Computed values

LaYAl2O6 [P-3m1] by MACE-MPA-0 (machine-learned potential) → volume 12.9 Å³/atom
K2NiF4-type dicalcium silicate by r2SCAN meta-GGA → volume 10.6 Å³/atom; vs expt.: Ca2SiO4 (P21/c): volume = 12.33 Å³/atom (diffraction)
WSTe [P-6m2], +2% uniaxial strain along [1-100] by PBE+D3(BJ) → volume 20.7 Å³/atom
bismuth telluride [#166] by PET-OMAD-S+D3(BJ) (machine-learned potential) → volume 31.6 Å³/atom; vs expt.: volume = 33.87 Å³/atom (diffraction)
PbCdS2 [#156] by PET-OMat-S (machine-learned potential) → volume 30.8 Å³/atom
In3AlP2As2 [Pm] by DFT (PBE) → volume 26.6 Å³/atom
In3GaN4 [#6], +2% biaxial strain in the (001) plane by DFT (PBEsol) → volume 14.7 Å³/atom
Si2GeSn [#156], -2% biaxial strain in the (0001) plane by GFN1-xTB (tight binding) → volume 24.4 Å³/atom
MoRu2Al [#225] by PW91 → volume 14.4 Å³/atom
WHfS3Se [#156] by r2SCAN+D3(BJ) → volume 20.5 Å³/atom
Sr2WO4 [#139], at 6 GPa by r2SCAN+rVV10 → volume 13.6 Å³/atom
bronze-phase titanium dioxide, -1.6% biaxial strain in the (001) plane by PET-OMat-S (machine-learned potential) → volume 12.0 Å³/atom; vs expt.: unstrained TiO2 (P42/mnm): volume = 10.40 Å³/atom (diffraction)
MoIrSiGe [#25] by r2SCAN meta-GGA → volume 14.0 Å³/atom
Na3LiZn2S4 [#44], at 10 GPa by DFT (PBEsol) → volume 16.1 Å³/atom
NbAsP [#8], -0.75% uniaxial strain along [010] by SevenNet-0 (machine-learned potential) → volume 17.6 Å³/atom
CdHgZnTe3 [#156], -0.8% uniaxial strain along [11-20] by DFT (PBE) → volume 34.1 Å³/atom